Simulation summary

Compound & Symmetry & Case & Method & Remark & Cell volume per atom [Å³/atom] & experiment \\
\hline
Cu2InGaO4 & P-6m2 & - & r²SCAN & - & 12.3 & - \\
Ca2Bi2S7 & Imma & - & GGA-PBEsol & - & 24.5 & - \\
MnCuCoAl & F-43m & - & OFR2 & - & 12.0 & - \\
Cu2 In5 P4 S4 Sc1 & I-42m, tetragonal & - & MACE-MPA-0 (machine-learned potential) & - & 24.2 & - \\
MgPb3S3Se & R3m & +3% biaxial strain in the (0001) plane & r²SCAN & - & 25.8 & - \\
F6 Sn1 Tl2 & Fm-3m, cubic & - & r²SCAN & - & 18.0 & - \\
NbW6 & C2/m & - & GGA-PBEsol & - & 15.9 & - \\
Al3 Hf2 Zr2 & P6/mmm, hexagonal & +1% biaxial strain in the (0001) plane & N12 & - & 19.5 & - \\
Co1 Ni2 Ta1 & Amm2, orthorhombic & - & GGA-PBEsol & - & 11.7 & - \\
F6 Ge1 Rh1 & R-3, rhombohedral & - & GGA-PBEsol & - & 12.5 & - \\
wolframite-type InNbO4 & - & +1% biaxial strain in the (001) plane & GGA-PBEsol & - & 12.2 & unstrained InNbO4 (P2/c): volume 11.96 Å³/atom (diffraction) \\
Al1 C2 V4 Zn1 & P-6m2, hexagonal & - & HSE & - & 11.7 & - \\
Al4 Ir1 Lu2 Ni1 & Amm2, orthorhombic & - & GGA-PBEsol & - & 17.3 & - \\
Se1 Te1 Zr1 & C2, monoclinic & - & rev-vdW-DF2 & doubtful: it relaxed to a cell whose proportions differ from the given one's by over 8% & 27.9 & - \\
Ni1 Pd2 Sn4 & Cm, monoclinic & -3% biaxial strain in the (010) plane & GGA-PBEsol & - & 18.9 & - \\
Ni1 S2 & Pnnm, orthorhombic & - & mBEEF & - & 15.0 & Ni1 S2 (Pa-3): volume 15.24 Å³/atom (135 K, diffraction) \\